First-principles data

| formula | space group | system | method | remark | result | experimental value |
|---|---|---|---|---|---|---|
| C<sub>20</sub>H<sub>13</sub>Br<sub>2</sub>Sb | P-1, No. 2 | - | optB86b-vdW | - | calculated lowest direct bandgap 2.896 eV | - |
| HgSnSeTe | P3m1, No. 156 | - | r²SCAN+rVV10 | - | mean atomic volume 32.5 Å3/atom | - |
| BaZrO<sub>3</sub> | I4/mcm, No. 140 | [100], [001] shear strain component = +2.25% | GGA-PBEsol | - | mean distance to the closest neighbouring atom 2.236 angstrom; minimum first-shell distance around Ba 2.796 angstrom; maximum first-shell Ba–neighbour separation r<sub>max</sub> 3.167 angstrom | - |
| PdCrSe<sub>4</sub> | P2/m, No. 10 | ISPIN = 1 | DFT-LDA | doubtful: it includes the strain energy of another functional's geometry | energy difference ΔE relative to the ferromagnetically initialised solution 439.4 meV per Cr atom | - |
| CrMg<sub>6</sub> | Fm-3m, No. 225 | - | r²SCAN | not the ground state; doubtful | degree of spin polarisation around E<sub>F</sub> -39.96 % | - |
| γ-GaSe | R3m, No. 160 | +0.8% uniaxial strain parallel to [1-100] | DD-r²SCANH | - | calculated band gap 2.03 eV | unstrained GaSe (R3m): band gap 2.1 eV (Photoluminescence) |
| Cs<sub>2</sub>ZnCdAs<sub>2</sub> | P-4m2, No. 115 | - | GGA-PBEsol | - | E<sub>f</sub> -0.40 eV atom⁻¹ | - |
| Sr<sub>2</sub>Zn<sub>3</sub>Al | P-6m2, No. 187 | under biaxial strain of -1% in the (11-20) plane | GGA-PBEsol | - | average DOS within approximately ±0.2 eV of the Fermi level 0.662 states/eV per atom; ⟨σ<sub>∥</sub>⟩ (tension positive) -0.833 GPa | - |